First-principles data

r2SCAN+U predicts that orthorhombic MnO₄Pt (Pnc2) has a formation energy of -1.3 eV/atom.

r2SCAN gives orthorhombic AsHf₃Sb₃Ta₈Zr (Pmm2) a formation energy of -0.4 eV/atom.

r2SCAN gives orthorhombic PSiTcW (Pmm2) a formation energy of -0.4 eV/atom.

r2SCAN gives Hf4O5N2 (I4cm) a formation energy of -3.2 eV/atom.

r2SCAN gives cubic SiTc₂Ti (Fm3̄m) a formation energy of -0.6 eV/atom.

r2SCAN gives tetragonal Ga₂N₄SnZn (I4̄2m) a formation energy of -0.3 eV/atom.

r2SCAN+rVV10 gives Ge3Te5 (R-3m) a formation energy of 0.1 eV/atom.

r2SCAN+rVV10 gives rhombohedral Ge₂In₇P₇ (R3m) a formation energy of -0.2 eV/atom.

r2SCAN gives cubic Ge₅S₆ (F4̄3m) a formation energy of -0.3 eV/atom.

r2SCAN+U gives Mg2CrNb2O8 (P-1) a formation energy of -2.9 eV/atom.

r2SCAN gives trigonal GeOs₁₂Si₁₁ (P3) a formation energy of -0.3 eV/atom.

r2SCAN+rVV10 predicts that trigonal Bi₂LiMg₂ (P3̄m1) has a formation energy of -0.3 eV/atom.

r2SCAN+U gives Ra2U3O11 (Cm) a formation energy of -3.3 eV/atom.

As measured, Mg4Nb2O9 (P-3c1) has a formation enthalpy of -4424 kJ/mol (powder, DSC heat of reaction of MgO with Nb2O5). HSE06 predicts that trigonal Mg₄Nb₂O₉ (P3̄c1) has a formation energy of -2.8 eV/atom.

r2SCAN+U predicts that MgCo2MnO6 (R3) has a formation energy of -1.7 eV/atom.

Measurements on SrTiO3 (Pm-3m) find a formation enthalpy of -400.9 kcal/mol (298 K). r2SCAN+rVV10 predicts that tetragonal SrTiO3 (I4/mcm) has a formation energy of -3.5 eV/atom.

r2SCAN+rVV10 predicts that rhombohedral Br₆Cd₂CsRb (R32) has a formation energy of -1.4 eV/atom.

HSE06+D3 gives tetragonal CdGa₂P₄Sn (I4̄2m) a formation energy of -0.3 eV/atom.

r2SCAN gives tetragonal BiPbPd (I4mm) a formation energy of -0.2 eV/atom.

In experiments on INa (Fm-3m), the formation enthalpy is -69.5 kcal/mol, or -1.51 eV/atom (298 K). r2SCAN gives hexagonal INa (P6₃/mmc) (NSP calculation) a formation energy of -1.4 eV/atom.

r2SCAN predicts that trigonal OZr₂ (P3̄1m) has a formation energy of -2.0 eV/atom.

In experiments on O12W3Y2 (Pbcn), the formation enthalpy is -4740 kJ/mol. r2SCAN predicts that rhombohedral O₁₂W₃Y₂ (R3̄c) has a formation energy of -2.8 eV/atom.

r2SCAN predicts that CaIrSi (Pnma) has a formation energy of -0.8 eV/atom.

r2SCAN+U gives monoclinic CuFeLu₂O₆ (P2₁/c) a formation energy of -2.5 eV/atom.

r2SCAN+rVV10 predicts that trigonal AsTe₄W₂ (P3̄m1) has a formation energy of -0.1 eV/atom.

r2SCAN predicts that cubic Cs₂F₆HgPd (Fm3̄m) has a formation energy of -2.2 eV/atom.

r2SCAN+rVV10 predicts that trigonal MoS₄W (P3̄m1) has a formation energy of -1.0 eV/atom.

HSE06 gives tetragonal GaLiO₂ (I4̄2d) a formation energy of -2.1 eV/atom.

Experiment gives HfO4Ti (orthorhombic alpha-PbO2 type, disordered, Pbcn) a formation enthalpy of -2034 kJ/mol, or -3.513 eV/atom (powder, 298 K, oxide-melt solution calorimetry with tabulated oxide enthalpies). r2SCAN predicts that orthorhombic HfO₄Ti (Pca2₁) has a formation energy of -3.5 eV/atom.

r2SCAN+rVV10 predicts that tetragonal AlBiSe₄Zn (P4/nnc) has a formation energy of -0.6 eV/atom.

In experiments on Al2O5Ti (Cmcm), the formation enthalpy is -2625.5 kJ/mol (298 K). r2SCAN gives orthorhombic Al₂O₅Ti (Pnma) a formation energy of -3.2 eV/atom.

Experiment gives AlNi (Pm-3m) a formation enthalpy of -117.6 kJ/mol (298 K). r2SCAN gives B2 AlNi a formation energy of -0.7 eV/atom.